DFT results

compound; space group; system; functional; remark; result; observed
Al3 Cu1; P2_1/m; -; r2SCAN+SOC; -; density of states within about 0.2 eV of the Fermi level 0.315 states/eV per atom; -
Mo4 Nb1 Ru1; P3m1; -; r2SCAN+SOC; -; density of states within about 0.2 eV of the Fermi level 0.743 states/eV per atom; -
Hf1 Si2 W1; Imm2; -; rMS-RPBEl; -; "density of states within about 0.2 eV of the Fermi level 0.327 states/eV per atom; mean Fermi velocity 5.674 10⁵ m/s"; -
As1 Ge1 P1 Sn1; R3m; -; HSE06; -; "density of states within about 0.2 eV of the Fermi level 0.316 states/eV per atom; mean Fermi velocity 8.455 10⁵ m/s"; -
Ge1 Zr1; Cmcm; +3% (001) biaxial strain, out-of-plane dimension fixed; r²SCAN; -; "density of states within about 0.2 eV of the Fermi level 0.388 states/eV per atom; mean Fermi velocity 4.163 10⁵ m/s; energy relative to the unstrained cell 30.01 meV/atom; mean in-plane stress, positive in tension 7.898 GPa"; -
Mo4 Nb1 V1; Cmmm; -; r²SCAN; -; "density of states within about 0.2 eV of the Fermi level 0.475 states/eV per atom; Drude plasma energy (mean over directions) 6.796 eV; resistivity times mean free path, ρλ (mean over directions) 8.851 10⁻¹⁶ Ω m²"; -
Si6 Ta1 V2; C222; -; r²SCAN; -; density of states within about 0.2 eV of the Fermi level 0.451 states/eV per atom; -
O1 Ta1; R-3m; lattice parameters set to VO values; TM; -; "density of states within about 0.2 eV of the Fermi level 0.346 states/eV per atom; mean Fermi velocity 9.531 10⁵ m/s"; -
Al1 Sc1 Zr2; I-4m2; -; HSE06; -; "density of states within about 0.2 eV of the Fermi level 0.567 states/eV per atom; mean Fermi velocity 2.594 10⁵ m/s"; -
body-centered cubic Mo; -; uniaxial strain ∥ [110]: +0.5%; revTPSS; -; "density of states within about 0.2 eV of the Fermi level 0.611 states/eV per atom; mean Fermi velocity 7.987 10⁵ m/s; Drude plasma energy (mean over directions) 8.552 eV; resistivity times mean free path, ρλ (mean over directions) 6.186 10⁻¹⁶ Ω m²"; "Mo (Im-3m): product of resistivity and mean free path = 7.7 10⁻¹⁶ Ω m² (film, 295 K, by Fuchs' model, Fuchs-Sondheimer fit of resistivity against thickness); unstrained Mo (Im-3m): plasma energy = 5.78 eV (from infrared Drude fit, optical)"
S1 Te5 Zr3; P3m1; -; HSE06; -; density of states within about 0.2 eV of the Fermi level 0.139 states/eV per atom; -
Cd1 Hg3 Rh2; Cmmm; uniaxial strain ∥ [010]: +3%; HSE06; -; "density of states within about 0.2 eV of the Fermi level 0.268 states/eV per atom; energy relative to the unstrained cell 4.594 meV/atom; uniaxial stress, positive in tension 2.693 GPa"; -
Al2 Cu4 Nb1 Ti1; Pmm2; -; LAK; -; density of states within about 0.2 eV of the Fermi level 0.653 states/eV per atom; -
NbNi6Ga; P4/mmm; -; r²SCAN; -; density of states within about 0.2 eV of the Fermi level 0.227 states/eV per atom; -
Ti2AlN MAX phase; -; -; HSE06; -; density of states within about 0.2 eV of the Fermi level 0.359 states/eV per atom; -
Au2 Cu1 Sn1; R3m; (10-10) in-plane biaxial strain of -0.5%; HSE06; -; "density of states within about 0.2 eV of the Fermi level 0.268 states/eV per atom; mean Fermi velocity 11.81 10⁵ m/s; energy relative to the unstrained cell -1.010 meV/atom; mean in-plane stress, positive in tension -0.013 GPa"; -
La2 Ni1 Sb2 Zn1; P-6m2; -; r²SCAN; -; "density of states within about 0.2 eV of the Fermi level 0.631 states/eV per atom; Drude plasma energy (mean over directions) 3.010 eV; Drude plasma energy (in the basal plane) 3.623 eV; Drude plasma energy (along c) 0.965 eV; resistivity times mean free path, ρλ (mean over directions) 22.90 10⁻¹⁶ Ω m²; resistivity times mean free path, ρλ (in the basal plane) 15.91 10⁻¹⁶ Ω m²"; -
Fe1 O6 Sr2 Ta1; Fm-3m; -; GGA-PBEsol; not the ground state; "density of states within about 0.2 eV of the Fermi level 0.197 states/eV per atom; spin polarisation near the Fermi level 10.33 %; largest spin moment on one atom 3.809 μB"; -
Cu1 Ga1 Mg1; I4mm; -; HSE06; -; "density of states within about 0.2 eV of the Fermi level 0.253 states/eV per atom; mean Fermi velocity 11.53 10⁵ m/s"; -
cubic perovskite BaRuO3; Pm-3m; -; LDA (VWN); doubtful; "density of states within about 0.2 eV of the Fermi level 0.921 states/eV per atom; largest spin moment on one atom 0.375 μB"; -
C1 Hf2 N3 Ti2; P3m1; -; optB88-vdW; -; density of states within about 0.2 eV of the Fermi level 0.333 states/eV per atom; -
Rh3 Sc2 Ti1; Cmmm; -; r²SCAN; -; density of states within about 0.2 eV of the Fermi level 0.705 states/eV per atom; -
Te1 Y1 Zr1; P4/nmm; -; r2SCAN+SOC; -; density of states within about 0.2 eV of the Fermi level 0.484 states/eV per atom; -
Ga1 Ni4 Ta1; F-43m; -; BEEF-vdW; -; density of states within about 0.2 eV of the Fermi level 1.015 states/eV per atom; -
Al3 Cu1 Sc2; Cm; -; rev-vdW-DF2; -; density of states within about 0.2 eV of the Fermi level 0.662 states/eV per atom; -
Al2 Ga1 In1 N3 Sb1; Pm; -; GGA-PBEsol; -; density of states within about 0.2 eV of the Fermi level 0.196 states/eV per atom; -
Mn1 Zn4 Zr1; F-43m; -; WC; -; "density of states within about 0.2 eV of the Fermi level 0.415 states/eV per atom; spin polarisation near the Fermi level -55.91 %; largest spin moment on one atom 2.554 μB"; -
ε-Ag3Sn; -; (001) in-plane biaxial strain of +1%; GGA-PBEsol; -; "density of states within about 0.2 eV of the Fermi level 0.246 states/eV per atom; energy relative to the unstrained cell 1.450 meV/atom; mean in-plane stress, positive in tension 1.185 GPa"; -
C1 Si3; P-3m1; -; TM; -; density of states within about 0.2 eV of the Fermi level 0.227 states/eV per atom; -
Cu2 Ga1 Mg1; P4/mmm; -; GGA-PBEsol; -; "density of states within about 0.2 eV of the Fermi level 0.271 states/eV per atom; mean Fermi velocity 10.74 10⁵ m/s; shear modulus (Hill average) 37.43 GPa; Young's modulus (Hill average) 99.64 GPa; elastic constant C11 169.5 GPa; elastic constant C12 38.13 GPa"; -
Au2Cu2Sn; I4mm; -; HSE06; -; density of states within about 0.2 eV of the Fermi level 0.211 states/eV per atom; -
Cu2 Ge1 S1 Te2; Imm2; -; GGA-PBEsol; -; "density of states within about 0.2 eV of the Fermi level 0.262 states/eV per atom; shear modulus (Hill average) 23.62 GPa; Young's modulus (Hill average) 63.10 GPa; Poisson's ratio (Hill average) 0.336; longitudinal speed of sound in a polycrystal 4.056 km/s; transverse speed of sound in a polycrystal 2.016 km/s"; -